Calculated properties

Cd2SSe (space group I212121) (+2% biaxial strain in the (001) plane) was studied in TPSS, where its theoretical lowest direct bandgap equals 0.873 eV.
Within TPSS, Ge3Si5 (space group P3m1) (+1.12% shear strain between [1-100] and [0001]) is found to have a theoretical lowest direct bandgap of 0.658 eV.
monoclinic GeSi₅N₈ (space group No. 6) (under uniaxial strain of +3% in the [010] direction) was studied in PBE0@PBE, where its theoretical lowest direct bandgap equals 6.018 eV.
Within GW (G0W0 from PBE), zinc-blende copper monochloride (under uniaxial strain of +3% in the [110] direction) is found to have a theoretical lowest direct bandgap of 1.413 eV. When unstrained CuCl (F-43m) is measured, the band gap is 3.4 eV (direct).
Within DFT-HSE06, hexagonal diamond elemental silicon (under uniaxial strain of +0.8% in the [0001] direction) is found to have a theoretical lowest direct bandgap of 1.800 eV. In the lab, unstrained Si (phase not stated) shows a smallest direct gap of 3.4 eV (4.2 K, at Γ point).
trigonal Sc₂InAlN₄ (scandium indium aluminum nitride) (space group No. 156) was studied in B3LYP, where its theoretical lowest direct bandgap equals 3.137 eV.
Within DFT-HSE06, a freestanding sheet of InOCl (indium oxide chloride) (under an in-plane biaxial strain of +1.2%) is found to have a theoretical lowest direct bandgap of 4.138 eV.
Within DFT-PBEsol, rock-salt sodium fluoride (space group No. 225) is found to have a theoretical lowest direct bandgap of 5.962 eV. In the lab, NaF (Fm-3m) shows a band gap of 11.6 eV (NaCl structure).
monoclinic LaAs₃O₈ (space group No. 8) was studied in HSE06@PBE, where its theoretical lowest direct bandgap equals 4.093 eV.
orthorhombic CuScSiO₄ (space group No. 24) (external pressure of 3 GPa) was studied in DFT-PBEsol, where its theoretical lowest direct bandgap equals 1.527 eV.
Within GW (G0W0 from PBE), CaCd2As2 (space group P-3m1) is found to have a theoretical lowest direct bandgap of 0.706 eV.
Li6O2ClBr (space group P4/mmm) (+1% biaxial strain in the (001) plane) was studied in DFT-r2SCAN, where its theoretical lowest direct bandgap equals 5.328 eV.
Within rev-vdW-DF2, Ga2ScB3N6 (space group R3) (at 3 GPa) is found to have a theoretical lowest direct bandgap of 1.340 eV.
A sheet of MgCdCl4 (+4% uniaxial strain in its plane, at right angles to a shortest lattice vector) was studied in DFT-r2SCAN, where its theoretical lowest direct bandgap equals 4.990 eV.
alpha-germanium(II) telluride was studied in GW (G0W0 from PBE), where its theoretical lowest direct bandgap equals 1.092 eV.
rutile (titanium(IV) oxide) (under uniaxial strain of -1.6% in the [001] direction) was studied in r²SCANh, where its theoretical lowest direct bandgap equals 3.060 eV. When unstrained TiO2 (rutile, P42/mnm) is measured, the smallest direct gap is 3.2 eV.
hexagonal GaBNAs (space group No. 187) (external pressure of 0.5 GPa) was studied in r²SCAN+D3(BJ), where its theoretical lowest direct bandgap equals 0.185 eV.
trigonal Sc₂Ge₂Te₅ (space group No. 164) (under uniaxial strain of -2.4% in the [0001] direction) was studied in rev-vdW-DF2, where its theoretical lowest direct bandgap equals 0.665 eV.
monoclinic LaLuTa₂O₈ (lanthanum lutetium tantalum oxide) (space group No. 5) was studied in r²SCAN+rVV10, where its theoretical lowest direct bandgap equals 4.551 eV.
m-zirconium(IV) oxide ((001)-plane biaxial strain: +3%) was studied in DFT-r2SCAN, where its theoretical lowest direct bandgap equals 4.076 eV. Measurements on unstrained ZrO2 (monoclinic, P21/c) find a smallest direct gap of 5.3 eV (electron energy loss spectroscopy).
InAlSb2 (space group R3m) (+6.75% shear strain between [1-100] and [0001]) was studied in DFT-PBE (remark: doubtful: the gap is so narrow that the bands may be crossed or inverted), where its theoretical lowest direct bandgap equals 0.147 eV.
Within HSE06@PBE, orthorhombic BAl₂P₂As (space group No. 44) is found to have a theoretical lowest direct bandgap of 2.108 eV.
rhombohedral Zn₅S₄Se (space group No. 160) was studied in r²SCAN0, where its theoretical lowest direct bandgap equals 3.848 eV.
cubic BN (boron nitride) (space group No. 216) ((001)-plane biaxial strain: -0.8%) was studied in GW (G0W0 from PBE), where its theoretical lowest direct bandgap equals 10.99 eV. Experimentally, BN (hexagonal (h-BN), P63/mmc) has a smallest direct gap of 6.4 eV (film, 300 K, photocurrent spectroscopy).
InGa3O6 (space group Cm) (+4.5% biaxial strain in the (001) plane, other dimensions held) was studied in HSE06@PBE, where its theoretical lowest direct bandgap equals 2.520 eV. When In0.5Ga1.5O3 (alloy, monoclinic beta-Ga2O3 type (dominant), C2/m) is measured, the band gap is 4.55 eV (film).
Within DFT-PBE, ZrPtS2Se2 (space group P-3m1) (remark: doubtful: the gap is so narrow that the bands may be crossed or inverted) is found to have a theoretical lowest direct bandgap of 0.647 eV.
Within DFT-HSE06, cubic Hf₃SiO₈ (space group No. 215) is found to have a theoretical lowest direct bandgap of 5.971 eV.
Within HSE06@PBE, Ta3NbO10 (space group Pm) is found to have a theoretical lowest direct bandgap of 4.632 eV.
Within HSE06@PBE, tetragonal Sn₂InTaO₆ (tin indium tantalum oxide) (space group No. 123) is found to have a theoretical lowest direct bandgap of 2.812 eV.
Within HSE03, HfGeSi4N8 (space group Pm) is found to have a theoretical lowest direct bandgap of 3.992 eV.
orthorhombic InAlPAs (space group No. 25) was studied in DFT-PBEsol, where its theoretical lowest direct bandgap equals 1.035 eV.
Within GW (G0W0 from PBE), AlN (aluminium nitride) is found to have a theoretical lowest direct bandgap of 5.840 eV. Experiment gives AlN (P63mc) a band gap of 6.1 eV.